formula	symmetry	system	measured	functional	remark	highest Γ-point phonon frequency [cm-1]
CuGe2SSe2	No. 156	-	-	DFT-PBEsol	without LO-TO splitting	241
HgSnGePAs	No. 6	-	-	DFT-HSE06	without LO-TO splitting	345
In2Al4As5P	No. 156	-	-	DFT-PBEsol	without LO-TO splitting	382
PtPd15	No. 187	-	-	SevenNet-l3i5 (machine-learned potential)	without LO-TO splitting	192
Ni3CoInBi	No. 187	-	-	DFT-PBEsol	without LO-TO splitting	243
Pu2O2Se	No. 164	-	-	DFT-PBEsol	without LO-TO splitting	396
C22H4F8O2	No. 2	2 GPa	-	PET-MAD-S 1.6+D3(BJ) (machine-learned potential)	without LO-TO splitting	3238
VRu7	No. 225	-	-	MACE-MPA-0 (machine-learned potential)	without LO-TO splitting	166
CoLa2MnO6	No. 148	-	CoLa2MnO6 (P21/c): highest zone-centre phonon 646 cm⁻¹ (polycrystal, 300 K, Raman)	MACE-MPA-0 (machine-learned potential)	without LO-TO splitting	529
C6H4N2Se	No. 14	3 GPa	-	PET-OMAD-S+D3(BJ) (machine-learned potential)	without LO-TO splitting	3122
C12H11Cl3CoN6	No. 2	1 GPa	-	r2SCAN+D3(BJ)	without LO-TO splitting	3409
CsKMgPb	No. 11	-	-	PET-OMAD-S (machine-learned potential)	without LO-TO splitting	281
C10H16N4O4	No. 14	-	-	PET-OMat-S+D3(BJ) (machine-learned potential)	without LO-TO splitting	3128
HfTiNb2Si8	No. 3	-	-	SevenNet-0 (machine-learned potential)	without LO-TO splitting	336
Sc3Ni2Ag	No. 123	-	-	MACE-MPA-0 (machine-learned potential)	without LO-TO splitting	223
MoNi3	Pmmm	-	-	DFT-HSE06	without LO-TO splitting	284
SnGeSc4Se8	No. 160	-	-	MACE-MPA-0 (machine-learned potential)	without LO-TO splitting	236
HfNiC2	No. 129	-	-	DFT-PBEsol	without LO-TO splitting	1238
WPt4	No. 87	-	-	DFT-PBEsol	without LO-TO splitting	179
GeC	P63/mmc	-1.2% uniaxial strain along [0001]	-	rev-vdW-DF2	without LO-TO splitting	842
Ru2NiPtSi2	P4/mmm	-	-	optB86b-vdW	without LO-TO splitting	352
YRhH6	No. 166	-	-	DFT-PBEsol	without LO-TO splitting	2001
NbWMn4	No. 164	-	-	MACE-MPA-0 (machine-learned potential)	without LO-TO splitting	257
CoAu6In2	No. 12	-	-	SevenNet-l3i5 (machine-learned potential)	doubtful: it relaxed to a cell whose proportions differ from the given one's by over 8%; without LO-TO splitting	147
Hg4SSeTe2	No. 12	-	-	PET-OMat-S (machine-learned potential)	without LO-TO splitting	137
Ba6MgAg	No. 139	-	-	DFT-PBEsol	without LO-TO splitting	167
Ca4Pd3Zn	Pmm2	-	-	SevenNet-0 (machine-learned potential)	without LO-TO splitting	171
LaScAl2O6	No. 44	-	-	MACE-MPA-0 (machine-learned potential)	without LO-TO splitting	726
Co6Pd5Ni	Immm	-	-	EAM (force field)	doubtful: it relaxed to a cell whose proportions differ from the given one's by over 8%; without LO-TO splitting	264
Au6Cu5	No. 71	-	-	MACE-MPA-0 (machine-learned potential)	without LO-TO splitting	188
Rb3TaSe4	No. 217	-	-	DFT-PBEsol	without LO-TO splitting	267
TaAl2O4	No. 74	-	-	SevenNet-0 (machine-learned potential)	without LO-TO splitting	629